DFT results

According to r²SCAN+rVV10, Rb₂TeSe₂ (Imm2, #44) has a volume of 33.1 Å³ per atom.

At the r²SCAN+rVV10 level, Ba2AcAu3Si3 (P63/mmc) shows a volume of 26.2 Å³ per atom.

According to r2SCAN meta-GGA, TiAlN₂ (R3̄m, #166) has a volume of 8.9 Å³ per atom.

According to r²SCAN+rVV10, K5LaTe8 (I-4) has a volume of 41.0 Å³ per atom.

According to r2SCAN meta-GGA, zinc nitride fluoride (Pmc2₁, #26) has a volume of 13.6 Å³ per atom.

At the r2SCAN meta-GGA level, ScCaO₂ (I4₁/amd, #141) shows a volume of 12.2 Å³ per atom.

According to r2SCAN meta-GGA, Ba₄GeTe₂ (Cmcm, #63) has a volume of 45.6 Å³ per atom.

According to r2SCAN meta-GGA, Cd₃Cs₂Te₄ (Ibam, #72) has a volume of 39.5 Å³ per atom. When it is measured, the volume is 37.08 Å³/atom (diffraction).

At the r2SCAN meta-GGA level, TiGa₂ZnN₄ (P2₁, #4) shows a volume of 11.7 Å³ per atom.

According to r2SCAN meta-GGA, In₃Ti₉H₂ (R3m, #160) has a volume of 15.5 Å³ per atom.

According to r2SCAN meta-GGA, InBa (Pm3̄m, #221) has a volume of 38.8 Å³ per atom.

According to r2SCAN meta-GGA, AlCu₅ (C2/m, #12) has a volume of 11.9 Å³ per atom.